Computed values

DFT (r2SCAN) run on Ba3Ti2SnO9 (Cmmm), +2.25% shear strain between [010] and [100] (remark: doubtful) finished: hole mass (harmonic mean over directions) = 1.255 m_e
DFT (PBE) run on ordered In0.8Ga0.2P0.4As0.6 (#44), (100) in-plane biaxial strain of +3% finished: lattice constant a = 4.179 Å, lattice constant b = 4.377 Å, lattice constant c = 30.97 Å, density = 4.782 g/cm³, mean distance to the nearest neighbour = 2.611 Å, shortest distance from In to its first shell of neighbours = 2.607 Å
DFT (r2SCAN) run on Ge4 Ni1 Pd2 Pt1 (#6), (001) biaxial strain, ε∥ = -4.5%, ε⊥ = 0 finished: density of states within about 0.2 eV of the Fermi level = 0.288 states/eV per atom, energy relative to the unstrained cell = 75.03 meV/atom, mean in-plane stress, positive in tension = -19.35 GPa
hybrid DFT (HSE06) run on Hg1 Te1 (#154) finished: computed band gap = 1.11 eV; vs experimental value: Hg1 Te1 (F-43m): band gap 0.0 eV (300 K)
MACE-MPA-0 (machine-learned potential) run on Nb6CoCu (Pm-3) finished: bulk modulus = 176 GPa
PET-OMat-S (machine-learned potential) run on WMo6CrN8 (Pm), +1% biaxial strain in the (001) plane finished: energy relative to the unstrained cell = 3.957 meV/atom, mean in-plane stress, positive in tension = 6.307 GPa
DFT (PBE) run on Cd1 O3 Si1 (#12), (100) in-plane biaxial strain of -3% finished: volume = 13.3 Å³ per atom; vs experimental value: unstrained Cd1 O3 Si1 (P21/c): volume 12.62 Å³/atom (293 K, diffraction)
DFT (LDA) run on Cu2SnS3 (Cc), +2% biaxial strain in the (001) plane finished: volume = 19.5 Å³ per atom; vs experimental value: unstrained Cu2SnS3 (Cc): volume 20.06 Å³/atom (293 K, diffraction)